DFT results

Task: estimate the BEEF-vdW result for the Sn2Ir2Ba(100) surface (space group I4/mmm) (8.9 Å film).
Answer: work function Φ 3.88 eV

Task: estimate the r²SCAN result for Co2FeRh6Ti3 (space group C2/m) (remark: not the ground state; doubtful: it relaxed to a cell whose proportions differ from the given one's by over 8%).
Answer: computed Eg 0.00 eV

Task: estimate the GGA-PBEsol result for the (100) surface of Cd4HgSSe4 (space group Imm2) (6.4 Å film).
Answer: ionization energy 5.54 eV

Q: What does HSE give for a neutral Ba vacancy in Ba2VN3 (space group Cmcm) (36-atom cell, from the pure elements) (remark: doubtful: it includes the strain energy of another functional's geometry)?
A: The E_f is 4.71 eV.

Q: What does GGA-PBEsol give for Co2Ir3Ru2 (space group C2/m)?
A: The ΔHf is 0.05 eV per atom.

Task: estimate the r²SCAN result for Ag3O4 (space group P21/c).
Answer: average volume per atom 13.1 Å3/atom
Experimentally, it has a volume of 12.84 Å³/atom (diffraction).

Q: What does HSE give for RuTi2 (space group I4/mmm)?
A: The mean density of states in a window of roughly ±0.4 eV centred on EF is 0.723 states/eV per atom.

Q: What does r2SCAN+SOC give for WV2TiSi2 (space group Pm)?
A: The mean density of states in a window of roughly ±0.4 eV centred on EF is 0.657 states/eV per atom.